Nb3TaAsP3 [No. 8]
functional: r2SCAN
cell volume per atom: 16.3 Å^3/atom

CuPt2Y2 [No. 71]
functional: r2SCAN
cell volume per atom: 20.1 Å^3/atom

RbLiTeBr6 [P312]
functional: PBEsol
cell volume per atom: 35.7 Å^3/atom

WSc6O12 [No. 148]
functional: MS1
cell volume per atom: 11.6 Å^3/atom
measured: volume 11.66 Å³/atom (diffraction)